First-principles data

crystal; space group; case; functional; remark; maximum zone-center phonon frequency (no LO-TO splitting) [cm⁻¹]; expt.
B2 MgAg; -; -; DFT (LDA); without LO-TO splitting; 224; -
Heusler LiPd2Ge; Fm-3m; -; DFT-PBEsol; without LO-TO splitting; 405; -
Sn₂CuIn; P6̄m2; -; DFT-PBEsol; without LO-TO splitting; 167; -
dilithium metasilicate (Li₂SiO₃); Cmc2₁; -; DFT-PBEsol; without LO-TO splitting; 1013; -
ordered TiPtGe₀.₅Si₀.₅; P4̄m2; +2.25% shear, axes [001] and [110]; DFT-PBEsol; without LO-TO splitting; 341; -
B2 PdCu; Pm3̄m; (001) in-plane biaxial strain of -1.2%; DFT-PBEsol; without LO-TO splitting; 230; -
D022 TiAl3; I4/mmm; at 1.5 GPa; DFT-PBEsol; without LO-TO splitting; 357; -
rock salt sodium bromide; Fm3̄m; -; DFT (LDA); without LO-TO splitting; 156; NaBr (Fm-3m): highest zone-centre phonon = 135 cm⁻¹ (film, far-infrared transmission)
β1-Cu₃Al; -; (001) in-plane biaxial strain of +2.4%; EAM (force field); without LO-TO splitting; 353; -
cubic BAs; F-43m; at 9 GPa; DFT-PBE; without LO-TO splitting; 721; BAs (zinc blende, F-43m) at ambient pressure: highest zone-centre phonon = 697.7 cm⁻¹ (single crystal, Raman spectroscopy)
FeSi-type OsSi; P213; -; DFT-PBE; without LO-TO splitting; 467; -
fluorite-type CoSi2; Fm-3m; +2% uniaxial strain along [110], other dimensions held; GFN1-xTB (tight binding); without LO-TO splitting; 323; -
AlNbC₂; P6̄m2; -; PET-OMAD-S (machine-learned potential); without LO-TO splitting; 578; -
W₄Nb; R3̄m; -; DFT (r2SCAN); without LO-TO splitting; 255; -
sodium lanthanum disulfide (NaLaS₂); R3̄m; -; PET-OMAD-S (machine-learned potential); without LO-TO splitting; 246; -
wurtzite ZnO; P63mc; -; DFT-PBEsol; without LO-TO splitting; 532; highest zone-centre phonon = 552 cm⁻¹ (the silent B1 mode, at 10 K, by inelastic neutron scattering, on a single crystal)